Relaxed structures from a DFT study of P on O's site in MgO (Fm-3m)

They can include metastable forms and reference structures, such as a clean host or a free molecule. Learned potentials proposed many of the starting structures, and made any amorphous part.

A periodic cell (Mg39O38P, charge +7), relaxed in r2SCAN with forces of up to 0.45 eV/Å left:
78
Lattice="-6.306 4.204 6.306 -6.306 -6.306 4.204 6.306 4.204 6.306" pbc="T T T"
O -2.129 -2.15 2.195
Mg -2.132 0.041 2.169
O -0.134 -0.032 2.155
Mg -4.386 -4.204 4.094
O -4.249 -2.146 4.192
Mg -2.241 -1.908 4.201
Mg -4.226 0.088 4.214
O -4.177 2.15 4.24
Mg -2.145 2.123 4.233
O -0.011 2.193 4.197
Mg -0.116 0.044 4.254
O -2.146 0.066 4.261
Mg 1.906 1.897 4.305
Mg -4.341 -1.887 6.115
O 2.166 2.203 6.219
Mg -6.446 -4.202 6.31
Mg -6.334 0.075 6.299
Mg -2.173 0.116 6.337
O 0.027 0.188 6.32
Mg -4.256 2.142 6.303
O -6.377 2.162 6.265
Mg -0.044 2.183 6.339
Mg -2.155 4.111 6.257
O -4.273 -4.418 6.376
O -6.277 -2.102 6.378
O -4.307 0.083 6.353
O -2.148 2.155 6.365
O -2.459 -1.877 6.476
Mg 2.131 4.223 6.508
Mg -8.433 0.017 8.27
Mg -6.515 -2.064 8.433
Mg -1.979 -1.882 8.413
O -2.15 0.059 8.424
Mg -0.031 0.127 8.402
Mg -4.238 0.192 8.403
Mg -6.406 2.059 8.444
Mg -2.129 2.054 8.427
Mg 2.079 2.119 8.445
O -0.034 2.174 8.413
Mg -4.53 3.982 8.424
O -2.389 4.228 8.441
Mg 0.134 4.189 8.448
O -8.463 -2.012 8.465
O -6.345 -0.011 8.485
O -4.308 2.106 8.471
O 2.162 4.172 8.47
O -2.217 6.277 9.807
O -2.154 -2.124 10.381
O -6.319 -2.078 10.507
Mg -0.057 -2.096 10.503
O -10.558 -2.047 10.548
Mg -6.13 -0.07 10.539
O -4.16 -0.048 10.451
Mg -2.113 0.018 10.515
O -0.05 -0.01 10.509
Mg -4.132 2.076 10.544
O -2.089 2.108 10.5
Mg -0.04 2.121 10.488
O -4.249 4.157 10.527
O -0.05 4.226 10.506
Mg 0.141 6.277 10.49
Mg -2.084 4.081 10.604
O -6.51 2.006 10.843
O -8.55 -0.039 11.283
Mg -7.425 1.084 12.503
O -6.078 -0.154 12.622
O -2.115 0.014 12.623
Mg -2.066 2.093 12.614
O -4.027 2.16 12.611
Mg -4.091 4.344 12.634
O -2.082 4.31 12.575
P -9.075 -0.582 12.654
Mg -4.12 0.031 12.655
Mg -5.821 2.581 12.654
Mg -2.086 6.379 12.765
O -6.351 2.063 14.494
Mg -4.179 2.109 14.738
O -4.205 4.232 14.706

A periodic cell (Mg39O38P, charge +6, atomic moments summing to 0.3 μB), relaxed in r2SCAN with forces of up to 0.41 eV/Å left:
78
Lattice="-6.306 4.204 6.306 -6.306 -6.306 4.204 6.306 4.204 6.306" pbc="T T T"
O -2.13 -2.152 2.21
Mg -2.136 0.044 2.154
O -0.132 -0.035 2.154
Mg -4.388 -4.198 4.103
O -4.255 -2.141 4.226
Mg -2.239 -1.895 4.227
Mg -4.224 0.074 4.215
O -2.14 0.077 4.243
Mg -2.138 2.125 4.223
O -4.177 2.153 4.234
O -0.036 2.165 4.201
Mg -0.099 0.072 4.253
Mg 1.917 2.03 4.318
Mg -4.316 -1.907 6.212
Mg -2.141 4.108 6.247
O -4.256 -4.434 6.345
Mg -6.446 -4.198 6.311
O -6.301 -2.097 6.342
Mg -6.332 0.065 6.297
O -4.303 0.087 6.336
Mg -2.166 0.128 6.325
O 0.029 0.191 6.325
Mg -4.259 2.128 6.306
O -6.38 2.152 6.268
O 2.159 2.177 6.279
O -2.376 -1.841 6.37
O -2.152 2.155 6.367
Mg -0.043 2.181 6.351
Mg 2.134 4.22 6.424
Mg -8.428 0.011 8.281
Mg -6.43 -2.071 8.426
Mg -2.095 -1.908 8.388
Mg -4.243 0.114 8.409
O -2.142 0.056 8.42
Mg -0.049 0.115 8.412
Mg -2.139 2.048 8.432
O -0.039 2.169 8.43
Mg -4.537 3.962 8.429
O -2.404 4.228 8.437
Mg 0.14 4.186 8.441
O 2.159 4.172 8.445
O -8.434 -2.02 8.458
O -6.367 0.002 8.491
Mg -6.406 2.052 8.469
O -4.309 2.075 8.472
Mg 2.079 2.119 8.454
O -2.199 6.278 9.763
O -2.129 -2.12 10.417
O -10.56 -2.059 10.545
O -6.347 -2.083 10.534
Mg -0.069 -2.103 10.485
Mg -6.125 -0.079 10.537
O -4.159 -0.019 10.483
Mg -2.117 0.021 10.513
O -0.051 -0.015 10.511
O -2.106 2.121 10.498
Mg -0.041 2.125 10.51
O -4.239 4.215 10.518
O -0.058 4.233 10.5
Mg 0.14 6.279 10.489
Mg -4.153 2.08 10.55
Mg -2.096 4.093 10.608
O -6.476 2.003 10.831
O -8.545 -0.062 11.276
Mg -7.414 1.054 12.497
P -9.07 -0.589 12.64
O -6.063 -0.158 12.623
Mg -4.114 0.023 12.64
O -2.115 0.02 12.619
Mg -2.066 2.097 12.616
O -4.04 2.182 12.62
O -2.085 4.316 12.584
Mg -4.101 4.358 12.625
Mg -5.843 2.586 12.665
Mg -2.093 6.382 12.785
O -6.391 2.06 14.499
Mg -4.169 2.111 14.738
O -4.205 4.222 14.718

A periodic cell (Mg39O38P, charge +7), relaxed in HSE06:
78
Lattice="-6.306 4.204 6.306 -6.306 -6.306 4.204 6.306 4.204 6.306" pbc="T T T"
O -2.129 -2.15 2.193
Mg -2.131 0.044 2.168
O -0.133 -0.034 2.156
Mg -4.387 -4.205 4.093
O -4.248 -2.146 4.197
Mg -2.24 -1.908 4.198
Mg -4.228 0.09 4.208
O -4.177 2.15 4.239
Mg -2.145 2.119 4.23
O -0.01 2.19 4.198
Mg -0.119 0.041 4.255
O -2.147 0.062 4.26
Mg 1.901 1.894 4.312
Mg -4.338 -1.888 6.114
O 2.167 2.206 6.219
Mg -6.448 -4.201 6.312
Mg -6.334 0.073 6.3
Mg -2.174 0.114 6.335
O 0.029 0.185 6.321
Mg -4.258 2.14 6.3
O -6.379 2.16 6.264
Mg -0.044 2.182 6.34
Mg -2.156 4.107 6.256
O -4.265 -4.424 6.381
O -6.273 -2.103 6.382
O -4.307 0.081 6.352
O -2.149 2.154 6.363
O -2.456 -1.878 6.476
Mg 2.132 4.225 6.505
Mg -8.434 0.018 8.271
Mg -6.516 -2.068 8.435
Mg -1.972 -1.875 8.41
O -2.15 0.062 8.422
Mg -0.029 0.133 8.402
Mg -4.239 0.191 8.4
Mg -6.409 2.056 8.445
Mg -2.125 2.056 8.425
O -0.033 2.179 8.415
Mg -4.535 3.973 8.424
O -2.394 4.237 8.443
Mg 0.134 4.194 8.45
O -8.46 -2.012 8.467
O -6.345 -0.014 8.485
O -4.31 2.101 8.47
Mg 2.081 2.119 8.451
O 2.163 4.172 8.464
O -2.219 6.273 9.801
O -2.154 -2.123 10.374
O -4.161 -0.046 10.446
O -6.318 -2.078 10.507
Mg -0.058 -2.098 10.503
O -10.56 -2.049 10.548
Mg -6.128 -0.071 10.538
Mg -2.114 0.021 10.513
O -0.049 -0.012 10.509
Mg -4.132 2.081 10.543
O -2.09 2.111 10.498
Mg -0.041 2.122 10.489
O -4.252 4.161 10.529
O -0.051 4.228 10.507
Mg 0.144 6.277 10.488
Mg -2.083 4.078 10.609
O -6.511 2.004 10.843
O -8.555 -0.044 11.294
Mg -7.424 1.083 12.504
O -6.077 -0.148 12.62
O -2.115 0.015 12.62
Mg -2.068 2.094 12.612
O -4.032 2.162 12.611
Mg -4.09 4.346 12.637
O -2.082 4.312 12.578
P -9.075 -0.581 12.658
Mg -4.119 0.034 12.654
Mg -5.82 2.581 12.652
Mg -2.088 6.382 12.765
O -6.348 2.066 14.494
Mg -4.175 2.109 14.738
O -4.205 4.232 14.708

A periodic cell (Mg39O38P, charge +6, net moment 1 μB), relaxed in HSE06:
78
Lattice="-6.306 4.204 6.306 -6.306 -6.306 4.204 6.306 4.204 6.306" pbc="T T T"
O -2.128 -2.155 2.213
Mg -2.133 0.042 2.154
O -0.129 -0.038 2.154
Mg -4.39 -4.197 4.102
O -4.251 -2.14 4.228
Mg -2.236 -1.891 4.228
Mg -4.225 0.075 4.215
O -2.141 0.079 4.244
Mg -2.138 2.126 4.223
O -4.177 2.153 4.236
O -0.036 2.168 4.2
Mg -0.1 0.073 4.252
Mg 1.911 2.026 4.319
Mg -4.316 -1.905 6.211
Mg -2.14 4.104 6.244
O -4.262 -4.431 6.347
Mg -6.449 -4.198 6.311
O -6.302 -2.097 6.342
Mg -6.333 0.067 6.298
O -4.305 0.087 6.337
Mg -2.167 0.126 6.327
O 0.029 0.192 6.325
Mg -4.259 2.131 6.307
O -6.381 2.153 6.265
O 2.161 2.178 6.275
O -2.377 -1.843 6.372
O -2.152 2.153 6.367
Mg -0.042 2.182 6.351
Mg 2.136 4.219 6.428
Mg -8.429 0.01 8.278
Mg -6.432 -2.07 8.425
Mg -2.088 -1.903 8.388
Mg -4.245 0.121 8.409
O -2.143 0.058 8.421
Mg -0.049 0.116 8.412
Mg -2.138 2.046 8.432
O -0.038 2.171 8.428
Mg -4.536 3.963 8.428
O -2.403 4.225 8.436
Mg 0.144 4.189 8.441
O 2.163 4.169 8.445
O -8.434 -2.018 8.46
O -6.367 0 8.492
Mg -6.407 2.05 8.467
O -4.311 2.079 8.473
Mg 2.081 2.117 8.456
O -2.201 6.277 9.761
O -2.129 -2.124 10.414
O -10.559 -2.056 10.541
O -6.346 -2.081 10.533
Mg -0.068 -2.103 10.486
Mg -6.122 -0.078 10.535
O -4.158 -0.02 10.482
Mg -2.117 0.016 10.513
O -0.051 -0.015 10.512
Mg -4.151 2.082 10.549
O -2.103 2.117 10.499
Mg -0.037 2.127 10.509
O -4.241 4.215 10.523
O -0.06 4.236 10.501
Mg 0.143 6.281 10.487
Mg -2.097 4.086 10.609
O -6.474 2.002 10.826
O -8.544 -0.063 11.277
Mg -7.413 1.058 12.499
P -9.077 -0.593 12.639
O -6.064 -0.154 12.622
Mg -4.115 0.022 12.641
O -2.115 0.02 12.618
Mg -2.071 2.099 12.617
O -4.046 2.18 12.62
O -2.085 4.316 12.58
Mg -4.101 4.356 12.628
Mg -5.847 2.587 12.663
Mg -2.09 6.382 12.789
O -6.389 2.06 14.501
Mg -4.169 2.111 14.738
O -4.206 4.221 14.72

A periodic cell (Mg39O38P, charge +7), relaxed in DD-RSH-CAM with forces of up to 0.16 eV/Å left:
78
Lattice="-6.306 4.204 6.306 -6.306 -6.306 4.204 6.306 4.204 6.306" pbc="T T T"
O -2.127 -2.149 2.189
Mg -2.126 0.049 2.18
O -0.137 -0.039 2.16
Mg -4.396 -4.211 4.091
O -4.243 -2.145 4.2
Mg -2.238 -1.901 4.198
Mg -4.223 0.1 4.202
Mg -2.148 2.115 4.231
O -4.175 2.15 4.236
O -0.017 2.188 4.201
Mg -0.127 0.04 4.262
O -2.149 0.063 4.263
Mg 1.883 1.871 4.318
Mg -4.333 -1.865 6.104
O 2.174 2.203 6.215
Mg -6.452 -4.197 6.316
Mg -6.334 0.079 6.293
Mg -2.18 0.116 6.338
O 0.034 0.185 6.323
Mg -4.261 2.143 6.295
O -6.382 2.162 6.261
Mg -0.044 2.183 6.343
Mg -2.165 4.098 6.257
O -4.268 -4.462 6.393
O -6.268 -2.101 6.382
O -4.31 0.089 6.351
O -2.151 2.153 6.364
O -2.452 -1.873 6.477
Mg 2.148 4.22 6.511
Mg -8.431 0.018 8.26
Mg -6.53 -2.066 8.437
Mg -1.952 -1.853 8.402
O -2.146 0.074 8.42
Mg -0.021 0.146 8.395
Mg -4.242 0.211 8.402
Mg -6.415 2.053 8.44
Mg -2.12 2.058 8.425
O -0.026 2.184 8.415
Mg -4.545 3.965 8.429
O -2.423 4.229 8.444
Mg 0.155 4.197 8.449
O -8.46 -2.011 8.47
O -6.345 -0.012 8.486
O -4.32 2.104 8.475
Mg 2.089 2.119 8.461
O 2.173 4.171 8.461
O -2.22 6.256 9.773
O -2.148 -2.119 10.364
O -4.157 -0.045 10.444
O -10.569 -2.054 10.539
O -6.314 -2.079 10.507
Mg -0.059 -2.099 10.508
Mg -6.113 -0.074 10.541
Mg -2.112 0.023 10.508
O -0.049 -0.011 10.507
Mg -4.119 2.088 10.546
O -2.086 2.114 10.498
Mg -0.039 2.125 10.486
O -4.258 4.154 10.542
O -0.045 4.23 10.503
Mg 0.155 6.281 10.479
Mg -2.077 4.073 10.612
O -6.529 1.996 10.863
O -8.571 -0.058 11.323
Mg -7.433 1.069 12.503
O -6.071 -0.147 12.617
O -2.114 0.016 12.62
Mg -2.074 2.09 12.61
O -4.036 2.164 12.611
Mg -5.823 2.58 12.647
Mg -4.088 4.345 12.641
O -2.081 4.314 12.577
P -9.09 -0.601 12.662
Mg -4.117 0.038 12.654
Mg -2.087 6.388 12.768
O -6.346 2.065 14.479
Mg -4.172 2.112 14.734
O -4.2 4.237 14.71

A periodic cell (Mg39O38P, charge +6, net moment 1 μB), relaxed in DD-RSH-CAM with forces of up to 0.11 eV/Å left:
78
Lattice="-6.306 4.204 6.306 -6.306 -6.306 4.204 6.306 4.204 6.306" pbc="T T T"
O -2.125 -2.153 2.214
Mg -2.128 0.048 2.163
O -0.132 -0.042 2.162
Mg -4.399 -4.203 4.099
O -4.246 -2.138 4.229
Mg -2.233 -1.879 4.234
Mg -4.221 0.084 4.212
O -2.143 0.083 4.246
Mg -2.14 2.125 4.224
O -4.174 2.153 4.233
O -0.042 2.166 4.201
Mg -0.106 0.078 4.259
Mg 1.895 2.003 4.325
Mg -4.313 -1.883 6.199
Mg -2.146 4.095 6.243
Mg -6.454 -4.194 6.314
O -6.303 -2.095 6.338
Mg -6.333 0.073 6.291
O -4.308 0.097 6.335
Mg -2.172 0.128 6.33
O 0.034 0.191 6.329
Mg -4.263 2.135 6.302
O -6.383 2.154 6.258
O 2.168 2.175 6.274
O -0.039 4.222 6.333
O -4.263 -4.468 6.352
O -2.373 -1.837 6.371
O -2.153 2.153 6.369
Mg -0.043 2.18 6.356
Mg 2.151 4.213 6.438
Mg -8.425 0.011 8.264
Mg -6.447 -2.068 8.426
Mg -2.066 -1.883 8.38
Mg -4.249 0.142 8.412
O -2.14 0.067 8.421
Mg -0.044 0.127 8.408
Mg -2.134 2.047 8.433
O -0.032 2.175 8.429
Mg -4.546 3.957 8.432
O -2.435 4.219 8.436
Mg 0.164 4.192 8.441
O 2.172 4.166 8.446
O -8.436 -2.017 8.462
O -6.368 0.003 8.496
Mg -6.412 2.046 8.466
O -4.32 2.083 8.479
Mg 2.091 2.116 8.464
O -2.203 6.262 9.732
O -2.123 -2.123 10.41
O -10.569 -2.061 10.529
Mg -0.07 -2.106 10.49
Mg -6.106 -0.085 10.541
O -4.152 -0.018 10.483
Mg -2.114 0.016 10.51
O -0.05 -0.014 10.51
O -2.1 2.119 10.498
Mg -0.034 2.13 10.507
O -4.248 4.208 10.534
O -0.055 4.238 10.497
Mg 0.155 6.283 10.476
Mg -4.141 2.086 10.552
Mg -2.093 4.08 10.609
O -6.487 1.993 10.842
O -8.557 -0.076 11.301
Mg -7.424 1.044 12.495
P -9.088 -0.609 12.639
O -6.059 -0.153 12.618
Mg -4.115 0.023 12.639
O -2.115 0.023 12.618
Mg -2.076 2.096 12.615
O -4.05 2.182 12.62
O -2.084 4.318 12.576
Mg -4.098 4.356 12.63
Mg -5.852 2.585 12.658
Mg -2.088 6.386 12.798
O -6.388 2.057 14.487
Mg -4.164 2.113 14.734
O -4.201 4.225 14.723
